First-principles data

r2SCAN meta-GGA run on KNbWO6 (P2) finished: density = 5.62 g/cm³, energy above competing phases = -3 meV/atom, cohesive energy = 6.18 eV/atom
r2SCAN+U+rVV10 run on F8 Mn1 Sb1 (P-1, No. 2) finished: density = 4.27 g/cm³, energy above competing phases = 28 meV/atom
r2SCAN meta-GGA run on Ba8 Mn2 O9 (P-4m2, No. 115) finished: formation energy = -2.5 eV/atom
r2SCAN+U run on Mn2FeTaO6 (R3) finished: volume = 11 Å³/atom
r2SCAN meta-GGA run on KMnH3 (P63/mmc) finished: net magnetic moment = 0.8 μB/atom
r2SCAN meta-GGA run on Fe2 Mn1 Se3 Te1 (P1, No. 1) finished: density = 4.82 g/cm³, energy above competing phases = 94 meV/atom, cohesive energy = 3.61 eV/atom
PBEsol+DMFT at 600 K, paramagnetic run on layered Li2MnO3 (C2/m), double counting: following, kelvin: 600 finished: gap of the paramagnet by DMFT = 2.5 eV, paramagnet's largest lasting local moment along one axis by DMFT = 2.9 μB, largest instantaneous local moment along one axis by DMFT = 3.15 μB; vs lab value: Li2MnO3 (C2/m): optical gap 2.03 eV (roughly, at an unstated temperature, from the optical absorption edge)
a study of an altermagnet's splitting in HSE06 (with r2SCAN+U's k-mesh correction) run on CaFeVO5 (C2/c) finished: mean altermagnetic splitting in HSE06 = 0.029 eV